DFT results

Ba2Mn2OSe2F2 (I4/mmm); AM05; largest spin moment on one atom 4.314 μB
scacchite (manganese dichloride), two-dimensional structure, 3 layers; DFT (LDA) (remark: not the ground state); largest spin moment on one atom 4.325 μB
Mn2Co21B6 (Fm-3m), Fe_Co (12-fold site), 1 in 21; DFT-PBEsol; largest spin moment on one atom 2.582 μB
CsTiBr3 (P63/mmc); DFT-PBE; largest spin moment on one atom 1.126 μB
KBiTe2 (R-3m), P substituting for Te, under -0.8% of biaxial strain in the (0001) plane, 1 in 14; DFT-PBE; largest spin moment on one atom 0.094 μB
MgZnO2 (P3m1), N_O (next to 3 Mg and 1 Zn), under +0.8% of biaxial strain in the (0001) plane, 8.33% N; DFT-PBE (remark: doubtful); largest spin moment on one atom 0.455 μB
Sn2SeTe (R-3m), neutral V_Se, 28-atom cell; DFT-PBEsol; largest spin moment on one atom 0.004 μB
γ′-NbCo3, neutral Co_Nb, 32-atom cell; DFT-PBEsol; largest spin moment on one atom 1.987 μB
Sn3SSe5, Bi_Se (site 3 of 5) in a sheet, 1 in 15; WC; largest spin moment on one atom 0.111 μB
GdLaO3 (P3m1); DFT-PBEsol; largest spin moment on one atom 6.779 μB
(001)-oriented rutile chromium dioxide surface, 7.2 Å film; DFT-r2SCAN; largest spin moment on one atom 2.773 μB
GeSc2Te4, Sb_Ge in a sheet, 1 in 4; DFT-r2SCAN; largest spin moment on one atom 0.230 μB
CdCl2-type nickel dichloride (R-3m); PBE+D2; largest spin moment on one atom 1.469 μB [measured: ordered moment 2.11 μB (for Ni)]
RbVCl3 (P6_3/mmc); DFT-PBE; largest spin moment on one atom 2.605 μB [measured: ordered moment 2.3 μB (for V, extrapolated to 0 K)]
InGaAs2 (P3m1), neutral As_In, 36-atom cell; DFT-HSE06; largest spin moment on one atom 0.000 μB
Fe2Se3O9 (P6_3/m); WC (remark: not the ground state); largest spin moment on one atom 3.943 μB
chromium silicon telluride (R-3), two-dimensional structure, 2 layers; DFT (LDA); largest spin moment on one atom 2.828 μB
(11-20)-oriented NiFe surface (P-6m2), 6.2 Å film; DFT-PBEsol; largest spin moment on one atom 2.952 μB
TiBiFe2O6 (R3); DFT-PBEsol (remark: not the ground state); largest spin moment on one atom 3.742 μB
(11-20)-oriented titanium mononitride surface (P-6m2), 10.1 Å film; DFT-PBE (remark: doubtful); largest spin moment on one atom 0.000 μB
Y3TiO6 (R3); DFT-PBEsol; largest spin moment on one atom 0.740 μB
MgFeF4 (Cmmm); DFT-PBE; largest spin moment on one atom 3.844 μB
manganese phosphorus trisulfide, two-dimensional structure; DFT-PBE (remark: not the ground state); largest spin moment on one atom 4.079 μB
NiBrI (R3m); DFT (LDA); largest spin moment on one atom 1.187 μB
Rb2ZnNiCl6 (P-3); DFT-r2SCAN; largest spin moment on one atom 1.577 μB
α-titanium(III) chloride; DFT-r2SCAN; largest spin moment on one atom 0.866 μB
TaVO5 (Pnma), Sn_Ta, 1 in 4; SCAN; largest spin moment on one atom 0.235 μB
rhombohedral chromium(III) bromide, two-dimensional structure, 1 layer; DFT (LDA); largest spin moment on one atom 2.773 μB
β-silicon nitride, Se_N (site 1 of 2), 1 in 16; DFT-PBE; largest spin moment on one atom 0.050 μB
(110)-oriented VNiSi surface (F-43m), 3.8 Å film; AM05; largest spin moment on one atom 1.042 μB
Ca2AsCl (P3m1), neutral Ca vacancy (4-fold site), under +1.5% of biaxial strain in the (0001) plane (on the ordered crystal's own axes), 36-atom cell; DFT-PBEsol; largest spin moment on one atom 0.176 μB
In4Sb3As (P-43m), neutral As_In, 32-atom cell; DFT (LDA); largest spin moment on one atom 0.000 μB